Simulation summary

Mg2CdSnS4 (space group R3m)
functional: HSE
V/N: 20.0 Å³ per atom

phosphorus (space group #166), at 6 GPa
functional: HSE06+D3
V/N: 18.8 Å³ per atom
expt.: P (Cmce) at ambient pressure: volume 19.03 Å³/atom (293 K, diffraction)

ZnCuPdLa (space group #160), -2.4% biaxial strain in the (11-20) plane
functional: HISS
V/N: 19.9 Å³ per atom

ZnCo₂Nb (space group #225), +2.4% biaxial strain in the (001) plane
functional: PET-OMat-S (machine-learned potential)
V/N: 13.2 Å³ per atom

CdHg₂SeTe₂ (space group #8)
functional: r²SCAN
V/N: 33.3 Å³ per atom

W₂VTi (space group #65)
functional: BEEF-vdW
V/N: 15.5 Å³ per atom

Ga₂Se₂S (space group #8)
functional: HSE06+D3(BJ)
V/N: 21.3 Å³ per atom

PbLiNaGeS₄ (space group #82)
functional: PBE0
V/N: 22.1 Å³ per atom

AuPdZr₂ (space group #123)
functional: GGA-PBEsol
V/N: 18.3 Å³ per atom

rock-salt rubidium hydride (space group #225)
functional: DFT-LDA
V/N: 24.0 Å³ per atom
expt.: volume 27.35 Å³/atom (298 K, diffraction)

AuCs₄RbP₂ (space group #166)
functional: GGA-PBEsol
V/N: 35.7 Å³ per atom

Zn₂SrBa₅ (space group #139)
functional: HSE
V/N: 49.3 Å³ per atom

delafossite CuScO₂ (space group #166), +1% biaxial strain in the (11-20) plane
functional: r²SCAN
V/N: 12.9 Å³ per atom
expt.: unstrained CuScO2 (R-3m): volume 12.75 Å³/atom (diffraction)

Bi₄SeTe₅ (space group #12)
functional: HSE
V/N: 35.9 Å³ per atom

Cu₂BaO₂ (space group #141)
functional: HSE
V/N: 16.6 Å³ per atom
expt.: volume 16.48 Å³/atom (diffraction)

Au₃Y₂Ca (space group #123)
functional: rev-vdW-DF2
V/N: 23.2 Å³ per atom

RuCs₂ClBr₅ (space group #107)
functional: PET-OMat-S (machine-learned potential)
V/N: 36.3 Å³ per atom

tin dioxide (space group #137)
functional: LC-ωPBE
V/N: 11.1 Å³ per atom
expt.: SnO2 (P42/mnm): volume 11.92 Å³/atom (diffraction)

Al₂Co₃Mo₃ (space group #155), at 12 GPa
functional: GGA-PBEsol
V/N: 12.5 Å³ per atom

calcium gallate (space group #227)
functional: vdW-DF-C09
V/N: 11.9 Å³ per atom
expt.: CaGa2O4 (P21/c): volume 13.29 Å³/atom (diffraction)

Ag₅Sr (space group #216), at 1 GPa
functional: r²SCAN
V/N: 20.6 Å³ per atom
expt.: Ag5Sr (P6/mmm) at ambient pressure: volume 21.29 Å³/atom (diffraction)

Ca₄Sr₂TeSe₄S (space group #5)
functional: GGA-PBEsol
V/N: 27.2 Å³ per atom

In₂SSe₂ (space group #44)
functional: r²SCAN
V/N: 29.0 Å³ per atom

AlGa₃BP₅ (space group #160), -1.5% uniaxial strain along [11-20]
functional: PET-MAD-S 1.6+D3(BJ) (machine-learned potential)
V/N: 18.1 Å³ per atom

Al₆Ti (space group #12)
functional: HSE
V/N: 16.4 Å³ per atom

Zr₂Cu₄Se₃S₃ (space group #8), -4.5% biaxial strain in the (001) plane
functional: GGA-PBEsol
V/N: 18.3 Å³ per atom

AlInN₂ (space group #156), at 6 GPa
functional: PET-OMAD-S (machine-learned potential)
V/N: 12.5 Å³ per atom

Zr₂HfC (space group #65)
functional: DFT-LDA
V/N: 17.6 Å³ per atom

WTaGe (space group #129)
functional: GGA-PBEsol
V/N: 16.2 Å³ per atom

Al4NP3 (space group P-4m2)
functional: r²SCAN
V/N: 17.4 Å³ per atom

Be₂CdRbCsO₄ (space group #8)
functional: GGA-PBEsol
V/N: 14.0 Å³ per atom

SnGe₅S₂Te₄ (space group #8)
functional: r²SCAN
V/N: 26.8 Å³ per atom